Compound & Symmetry & Functional & Remark & Result & experiment \\
\hline
Ag₂PdO₂ & Immm & DFT-HSE06 & - & calculated smallest valence-to-conduction band separation at the same k-point 2.23 eV & - \\
Hg₃AsS₄Cl & P6₃mc & r²SCANh & - & atomic volume 25.1 Å3/atom & - \\
h-HoMnO₃ & - & vdW-DF2 & 4f levels left out & calculated bandgap 0.64 eV & optical gap 1.35 eV (powder, absorption edge) \\
monoclinic Cu₂GeS₃ & Cc & r²SCANh & - & polycrystalline shear modulus G 37.3 GPa; tensile modulus (isotropic) 97.2 GPa; polycrystalline Poisson's ratio ν 0.302; elastic stiffness constant C11 144 GPa; elastic stiffness constant C12 55.5 GPa; elastic stiffness constant C13 47.2 GPa & - \\
vacancy-ordered double perovskite Cs2SnBr6 & Fm-3m & r²SCAN+rVV10, corrected for spin-orbit coupling & - & calculated bandgap 1.57 eV & - \\
permingeatite (Cu₃SbSe₄) & - & LAK & - & bulk elastic modulus 56 GPa & - \\
L21 Pd₂TiSn & - & DFT (LDA) & - & magnetic moment 0.00 μB/atom & - \\
chalcopyrite CdSiP₂ & - & r²SCANh & - & elastic stiffness constant C33 113 GPa; elastic stiffness constant C44 59.3 GPa; elastic stiffness constant C66 55.3 GPa & - \\
tetragonal spinel Mn₃O₄ & - & BLYP & - & formation enthalpy -1.77 eV/atom & formation enthalpy -1386.6 kJ/mol (298 K) \\
orthorhombic PbBr₂ & - & DFT-HSE06 & - & atomic volume 41.7 Å3/atom & volume 30.34 Å³/atom (diffraction) \\
tetragonal ErPO₄ & - & BEEF-vdW & - & atomic volume 12.1 Å3/atom & volume 11.73 Å³/atom (diffraction) \\
tetragonal BiOI & P4/nmm & DFT-HSE06 & it relaxed far from the starting structure & atomic volume 29.3 Å3/atom & volume 24.16 Å³/atom (diffraction) \\
defect chalcopyrite HgIn₂Te₄ & - & PBE+D3 & - & cell parameter a 6.246 Å; c lattice constant 12.432 Å & a = 6.186, c = 12.37 Å (defect chalcopyrite (uncertain), 298 K) \\
BaMgF₄ & Cmc2₁ & rVV10, Reuss's bound, as under hydrostatic pressure & - & bulk elastic modulus 57 GPa & bulk modulus 60.65 GPa (orthorhombic, 293 K, adiabatic, Hill average of single-crystal constants, ultrasonic pulse) \\
W₅B₂₁ & P6₃/m & r²SCAN+D4 & - & bulk elastic modulus 298 GPa & - \\
Er₃Al₅O₁₂ garnet & - & optB86b-vdW & - & longitudinal sound speed cl 7.19 km s⁻¹; shear-wave speed 4.13 km s⁻¹; Debye temperature TD 619 K & Debye temperature 630 K \\
Ag₂Mo₂O₇ & P1̄ & DFT-PBEsol & - & calculated bandgap 1.52 eV & band gap 2.63 eV (diffuse reflectance) \\
Cs₂HgSn₃S₈ & P2₁2₁2₁ & DFT-HSE06 & - & atomic volume 34.1 Å3/atom & volume 30.25 Å³/atom (293 K, diffraction) \\
cotunnite (PbCl2) & Pnma & r²SCANh & - & calculated smallest valence-to-conduction band separation at the same k-point 5.06 eV & band gap 4.86 eV (orthorhombic, 5 K, from n=1 and n=2 excitons, assumed hydrogenic, exciton series) \\
BaLa₂In₂S₇ & Pbam & vdW-DF3-opt2 & - & calculated smallest valence-to-conduction band separation at the same k-point 1.15 eV & - \\
monoclinic TaNi₃ & - & r²SCAN+D3 & - & cell parameter a 4.478 Å; unit cell dimension b 5.049 Å; c lattice constant 8.522 Å; β 100.86 ° & a = 4.532, b = 5.125, c = 8.632 Å (quoted cell, on the paper's own axes) \\
CdO & Fm3̄m & HSEsol & of the electrons alone, at long wavelengths & refraction index 2.28; birefringence 0.000 & refractive index 2.49 (monteponite (halite type), at 589 nm) \\
NaCl-type YbS & - & HSE06+D3 & - & bulk elastic modulus 65 GPa & bulk modulus 72 GPa (298 K) \\
jadarite (NaLiHSiB₃O₈) & - & MS2 & - & cell parameter a 6.739 Å; unit cell dimension b 13.832 Å; c lattice constant 7.663 Å; β 124.19 ° & - \\
Be₄B & P4/nmm & vdW-DF3-opt2 & - & formation enthalpy -0.03 eV/atom & formation enthalpy -18.8 kcal/mol (298 K) \\
K2FeGe3Se8 & P21 & r²SCANh & - & formation enthalpy -0.70 eV/atom & - \\
PbBi₂S₄ & Pnma & revPBE+D3 & - & formation enthalpy -0.53 eV/atom & - \\
C14 ScFe₂ & P6₃/mmc & B3LYP & - & formation enthalpy -0.13 eV/atom & - \\
B33 HfPt & Cmcm & r²SCAN+D3 & - & atomic volume 18.4 Å3/atom & HfPt (Pm-3m): volume 16.85 Å³/atom (diffraction) \\
cuprostibite (Cu₂Sb) & - & OFR2 & - & atomic volume 15.8 Å3/atom & volume 16.28 Å³/atom (diffraction) \\
rocksalt ZrC & - & r²SCAN+D3 & - & atomic volume 12.9 Å3/atom & volume 12.98 Å³/atom (298 K, diffraction) \\
Cr2N & P-31m & rVV10 & - & formation enthalpy -0.37 eV/atom & formation enthalpy -125.52 kJ/mol, or -0.43364 eV/atom (single crystal, 298.15 K, adopted from combustion calorimetry and nitrogen equilibrium pressures) \\